DFT results

formula; space group; system; observed; functional; remark; result
(0001)-oriented silver surface; R-3m, No. 166; 4.9 Å thin film; -; DFT (PBEsol); doubtful; density of states within about 0.2 eV of the Fermi level 0.307 states/eV per atom
(110)-oriented ordered Hf0.5Ti0.5NiSn surface; Pmn21, No. 31; 3.8 Å thin film; -; WC; -; theoretical band gap 0.16 eV
GeSiO4; C2221; N substituting for O (site 2 of 2), 6.25% N; -; DFT (PBE); doubtful; largest spin moment on one atom 0.560 μB
(100)-oriented KNi2Se2 surface; I4/mmm, No. 139; 3.9 Å thin film; -; DFT (PBEsol); -; surface energy 0.40 J/m2
(110)-oriented zincblende Si0.5Ge0.5 surface; F-43m, No. 216; 9.8 Å film with H-terminated surfaces; -; DFT (PBEsol); -; electron affinity 3.51 eV
HfSn3O8; C222, No. 21; vanadium-on-Sn substitution (site 2 of 2), 1 in every 12 substituted; -; DFT (r2SCAN); -; substitution energy -1.90 eV
Ga4Al4P3N5; I-42m, No. 121; -; -; PET-OMat-S (machine-learned potential); -; "shear modulus (Hill average) 68.22 GPa; Young's modulus (Hill average) 172.9 GPa; highest zone-centre vibration of the computed cell 593.8 cm⁻¹; energy of mixing from GaAlP2 and GaAlN2 in the P-4m2 structure 196.8 meV/atom"
FeAlGaF9; P3m1; -; -; DFT (PBE); -; largest spin moment on one atom 4.193 μB
In3NPAs; P3m1, No. 156; -; -; DFT (r2SCAN); -; energy of formation -0.10 eV/atom
(11-20)-oriented gallium nitride surface; -; 4.8 Å thin film; bulk GaN (wurtzite, P63mc): band gap = 3.4 eV (optical); WC; -; theoretical smallest direct gap 1.363 eV
Ni2Ga3; P-3m1; (0001) surface, 14.8 Å film; -; DFT (PBEsol); doubtful: it includes the strain energy of another functional's geometry; surface energy 1.64 J/m2
α-SnO; P4/nmm; sheet, 1 layer; SnO (P4/nmm): electron affinity = 3.8 eV (printed film about 4 nm thick, UPS); DFT (r2SCAN); -; electron affinity 2.33 eV